* PbNbSe2 (space group P63/mmc): r²SCAN+rVV10 calculated energy gap 0.00 eV
* TiNF (titanium nitride fluoride) (space group P4/nmm, no. 129): HSE06 hybrid DFT calculated energy gap 2.54 eV
* MnCl3 (space group R-3c): HSE06 hybrid DFT calculated energy gap 0.32 eV
* RaCu6Sn2 (space group P4/mmm): r2SCAN meta-GGA calculated energy gap 0.00 eV
* Cd2P3I (space group C2/c): HSE06 hybrid DFT calculated energy gap 1.80 eV; vs experiment: band gap = 1.74 eV (powder)
* Ba2CaSeO6 (space group Fm-3m): HSE06 hybrid DFT calculated energy gap 4.26 eV
* Sr<sub>3</sub>TeO<sub>6</sub> (strontium orthotellurate) (space group P2<sub>1</sub>/c, no. 14): r2SCAN meta-GGA calculated energy gap 4.03 eV
* Ti<sub>3</sub>NiN (space group I4/mcm, no. 140): r²SCAN+rVV10 calculated energy gap 0.00 eV
* Bi<sub>2</sub>ClF<sub>5</sub> (space group Cm, no. 8): vdW-DF-cx calculated energy gap 4.24 eV
* inverse spinel magnesium indium oxide (space group Imma, no. 74): HSE06 hybrid DFT calculated energy gap 2.97 eV
* KSnSb (space group P63mc): HSE06 hybrid DFT calculated energy gap 0.69 eV; vs experiment: band gap = 0.54 eV (powder, diffuse reflectance)
* stannite-type copper cadmium tin selenide: HSE06 hybrid DFT calculated energy gap 0.63 eV; vs experiment: band gap = 0.89 eV
* BaPtSe<sub>6</sub> (space group R-3, no. 148): DFT (PBE) calculated energy gap 0.68 eV
* Li<sub>2</sub>Be<sub>2</sub>SiTe<sub>5</sub> (space group C2, no. 5): HSE06 hybrid DFT calculated energy gap 2.21 eV
* Rb<sub>2</sub>ZrF<sub>6</sub> (rubidium hexafluorozirconate) (space group P-3m1, no. 164): HSE06 hybrid DFT calculated energy gap 9.14 eV
* K<sub>2</sub>PtH<sub>6</sub> (potassium hexahydridoplatinate) (space group Fm-3m, no. 225): HSE06 hybrid DFT calculated energy gap 5.04 eV
* beta-mercuric chromate: an optimally tuned hybrid with spin-orbit coupling calculated energy gap 2.87 eV
* LiSO3F (space group C2/m): HSE06 hybrid DFT calculated energy gap 8.18 eV
* K<sub>2</sub>CdGe<sub>2</sub>F<sub>12</sub> (space group P-4, no. 81): HSE06 hybrid DFT calculated energy gap 7.63 eV
* TaNbS<sub>6</sub> (space group P-1, no. 2): HSE06 hybrid DFT calculated energy gap 1.02 eV
* calcite calcium carbonate (space group R-3c, no. 167): r2SCAN meta-GGA calculated energy gap 5.80 eV
* ZnGaSiN3 (space group Cc): HSE06 hybrid DFT calculated energy gap 4.26 eV
* PrRhAl4Si2 (space group P4/mmm): r²SCAN+rVV10 (remark: 4f levels left out) calculated energy gap 0.00 eV
* Pd2BrCl3 (space group P1): r²SCAN+rVV10 calculated energy gap 0.67 eV
* SnCSb (space group P-3m1): r²SCAN+rVV10 calculated energy gap 0.00 eV
* Ti2SnC (space group R3m): DFT (PBEsol) calculated energy gap 0.00 eV
* cubic perovskite cesium tin fluoride: HSE06 hybrid DFT calculated energy gap 2.32 eV
* CsBF<sub>4</sub> (cesium tetrafluoroborate) (space group P4/n, no. 85): r2SCAN meta-GGA calculated energy gap 8.98 eV
* BaCo<sub>2</sub>Al<sub>9</sub> (space group P6/mmm, no. 191): r2SCAN meta-GGA calculated energy gap 0.00 eV; vs experiment: band gap = 0 eV (hexagonal BaFe2Al9 type, metallic, no gap)
* Sr<sub>6</sub>Si<sub>2</sub>NH (space group I4/m, no. 87), start: r²SCAN: GW (G₀W₀@r²SCAN) calculated energy gap 1.18 eV
* RbAuC<sub>4</sub> (space group P6/mmm, no. 191): DFT (PBE) calculated energy gap 0.00 eV
* NaBeF3 (space group C2/c): HSE06 hybrid DFT calculated energy gap 9.63 eV